[r2SCAN] Cu8Ru3 (C2/m), Mn_Ru (next to 11 Cu and 1 Ru), 1-in-9 replacement: unit cell dimension a = 8.107 angstrom, cell parameter along the b axis = 3.696 angstrom, unit cell dimension c = 9.395 angstrom, ⟨d⟩ from the doped site to its 12 NNs = 2.589 angstrom, volume change per atom = 0.456 %
[PBEsol] TiCoPdGa (F-43m), Hg substituting for Ga, 1 in 8 (remark: doubtful): unit cell dimension a = 6.011 angstrom, ⟨d⟩ from the doped site to its 8 NNs = 2.710 angstrom, volume change per atom = 1.570 %
[PBEsol] CoScC2, (100)-cut slab, thickness ≈ 12 Å: unit cell dimension a = 3.326 angstrom, cell parameter along the b axis = 7.104 angstrom, mean nearest-neighbor separation = 1.737 angstrom, distance between the outermost atomic planes = 10.03 angstrom
[r2SCAN] Ti2Pt3Ni3 (Pmmm): unit cell dimension a = 3.714 angstrom, cell parameter along the b axis = 3.794 angstrom, unit cell dimension c = 7.553 angstrom
[r2SCAN] InZn4Ba2Ge3 (P-4m2): unit cell dimension a = 4.528 angstrom, unit cell dimension c = 10.94 angstrom
[PBEsol] InMgSr3 (C2/c), Sn_In, 1-in-6 replacement: unit cell dimension a = 5.759 angstrom, cell parameter along the b axis = 22.13 angstrom, unit cell dimension c = 5.756 angstrom, ⟨d⟩ from the doped site to its 8 NNs = 3.479 angstrom, volume change per atom = -0.275 %
[r2SCAN] InPd3 (Pm-3m), Fe_In, 1-in-8 replacement: unit cell dimension a = 3.982 angstrom, ⟨d⟩ from the doped site to its 12 NNs = 2.766 angstrom, volume change per atom = -1.251 %
[r2SCAN] Mo3TaC2N2 (P-6m2), Cl_C, 1-in-8 replacement: unit cell dimension a = 2.938 angstrom, unit cell dimension c = 11.46 angstrom, ⟨d⟩ from the doped site to its 6 NNs = 2.375 angstrom, volume change per atom = 2.942 %
[r2SCAN] InCuAgHf (F-43m): unit cell dimension a = 6.552 angstrom, crystal density = 10.98 g/cm3, mean nearest-neighbor separation = 2.837 angstrom, minimum nearest-neighbour distance = 2.837 angstrom
[r2SCAN] InAgSr (P31m), Li_Ag (next to 3 In and 6 Sr), 1-in-9 replacement: unit cell dimension a = 7.919 angstrom, unit cell dimension c = 4.534 angstrom, ⟨d⟩ from the doped site to its 9 NNs = 3.256 angstrom, volume change per atom = 0.773 %
[r2SCAN] L10 MnPt, Ag_Mn, 1-in-16 replacement: unit cell dimension a = 2.848 angstrom, unit cell dimension c = 3.668 angstrom, ⟨d⟩ from the doped site to its 12 NNs = 2.793 angstrom, volume change per atom = 0.671 %
[r2SCAN+D3(BJ)] VSnS3Te (P3m1): unit cell dimension a = 3.584 angstrom, unit cell dimension c = 12.29 angstrom
[PBEsol] Co2Fe2Mn (C2/m) (remark: doubtful): unit cell dimension a = 4.226 angstrom, cell parameter along the b axis = 2.440 angstrom, unit cell dimension c = 10.09 angstrom, crystal density = 9.172 g/cm3, mean nearest-neighbor separation = 2.431 angstrom, average distance between Co and its 12 nearest neighbours = 2.447 angstrom
[r2SCAN] HfTi5N5 (C2/m), Nb substituting for Hf, 1 in 4: unit cell dimension a = 9.563 angstrom, cell parameter along the b axis = 4.309 angstrom, unit cell dimension c = 6.036 angstrom, ⟨d⟩ from the doped site to its 6 NNs = 2.163 angstrom, volume change per atom = -0.544 %
[r2SCAN] InAg2Mg8 (Imm2): unit cell dimension a = 4.729 angstrom, cell parameter along the b axis = 14.14 angstrom, unit cell dimension c = 6.943 angstrom, crystal density = 3.755 g/cm3, mean nearest-neighbor separation = 2.855 angstrom, minimum nearest-neighbour distance = 2.778 angstrom
[r2SCAN] pyrite-type GeN2 (Pa-3): unit cell dimension a = 4.683 angstrom [observed: a = 4.67 Å]
[r2SCAN] Cd2Ba2As3 (C2/m), Cu_Cd (site 2 of 2), 1-in-12 replacement: unit cell dimension a = 17.39 angstrom, cell parameter along the b axis = 4.524 angstrom, unit cell dimension c = 12.93 angstrom, volume change per atom = -0.542 %
[r2SCAN] Al5Co2Ti (I4/mmm), Ru_Co, 1-in-8 replacement: unit cell dimension a = 3.907 angstrom, unit cell dimension c = 14.37 angstrom, ⟨d⟩ from the doped site to its 12 NNs = 2.597 angstrom, volume change per atom = 1.438 %
[PBEsol] La4PdSeS2 (P2/m): unit cell dimension a = 7.277 angstrom, cell parameter along the b axis = 4.131 angstrom, unit cell dimension c = 7.281 angstrom, crystal density = 6.474 g/cm3, mean nearest-neighbor separation = 2.927 angstrom, average distance between S and its 6 nearest neighbours = 2.913 angstrom
[r2SCAN+D3(BJ)] Pt2Sn2TaSe10 (P-3m1): unit cell dimension a = 3.718 angstrom, unit cell dimension c = 29.40 angstrom
[r2SCAN] molybdenum monophosphide (MoP) (I41md): unit cell dimension a = 3.211 angstrom, unit cell dimension c = 11.21 angstrom, crystal density = 7.293 g/cm3, mean nearest-neighbor separation = 2.450 angstrom, minimum nearest-neighbour distance = 2.450 angstrom [observed: MoP (P-6m2): density = 7.34 g/cm³]
[r2SCAN] Mn2CuGe (P4/mmm): unit cell dimension a = 3.779 angstrom, unit cell dimension c = 3.692 angstrom
[r2SCAN] Bi2Ba5OTe (P4/mmm), I_Te, 1-in-4 replacement: unit cell dimension a = 5.256 angstrom, unit cell dimension c = 12.91 angstrom, ⟨d⟩ from the doped site to its 6 NNs = 3.726 angstrom, volume change per atom = 0.012 %
[r2SCAN] GaB5P6 (Cm): unit cell dimension a = 17.27 angstrom, cell parameter along the b axis = 3.281 angstrom, unit cell dimension c = 5.484 angstrom
[PBEsol] Fe4YGe2 (P42/mnm): unit cell dimension a = 7.130 angstrom, unit cell dimension c = 3.741 angstrom, crystal density = 7.990 g/cm3, mean nearest-neighbor separation = 2.413 angstrom, minimum nearest-neighbour distance = 2.323 angstrom [observed: a = 7.315, c = 3.867 Å (polycrystal, 293 K, neutron powder diffraction)]
[PBEsol] ZnSiO3 (Ibam): unit cell dimension a = 9.354 angstrom, cell parameter along the b axis = 10.91 angstrom, unit cell dimension c = 5.488 angstrom
[r2SCAN] In5Cu10B5Se18Br2 (P1), far configuration: unit cell dimension a = 10.25 angstrom, cell parameter along the b axis = 10.47 angstrom, unit cell dimension c = 10.27 angstrom, shortest Br–Br distance = 4.486 angstrom
[PBEsol] Bi5GaBa2 (I4mm), Sn_Bi (12-fold site), 1-in-20 replacement: unit cell dimension a = 6.963 angstrom, unit cell dimension c = 10.66 angstrom, ⟨d⟩ from the doped site to its 12 NNs = 3.701 angstrom, volume change per atom = 1.065 %
[r2SCAN] WMoRuIr (Pmmm), Pd substituting for Ru, 1 in 8: unit cell dimension a = 3.861 angstrom, cell parameter along the b axis = 3.905 angstrom, unit cell dimension c = 3.914 angstrom, ⟨d⟩ from the doped site to its 12 NNs = 2.774 angstrom, volume change per atom = 0.146 %
[PBEsol] FeAgI4 (I-4), Se_I, x_Se = 12.5% (remark: not the ground state): unit cell dimension a = 6.054 angstrom, unit cell dimension c = 11.18 angstrom, ⟨d⟩ from the doped site to its 2 NNs = 2.365 angstrom, volume change per atom = -6.979 %
[PBEsol] Sn3Au4Ba2Sb (C222), Ca_Ba, 1-in-6 replacement: unit cell dimension a = 6.738 angstrom, cell parameter along the b axis = 6.761 angstrom, unit cell dimension c = 11.18 angstrom, ⟨d⟩ from the doped site to its 16 NNs = 3.627 angstrom, volume change per atom = -0.990 %
[r2SCAN] GaZnAg (P3m1), Al_Ga, 1-in-9 replacement: unit cell dimension a = 2.931 angstrom, unit cell dimension c = 6.534 angstrom, ⟨d⟩ from the doped site to its 12 NNs = 2.835 angstrom, volume change per atom = -0.432 %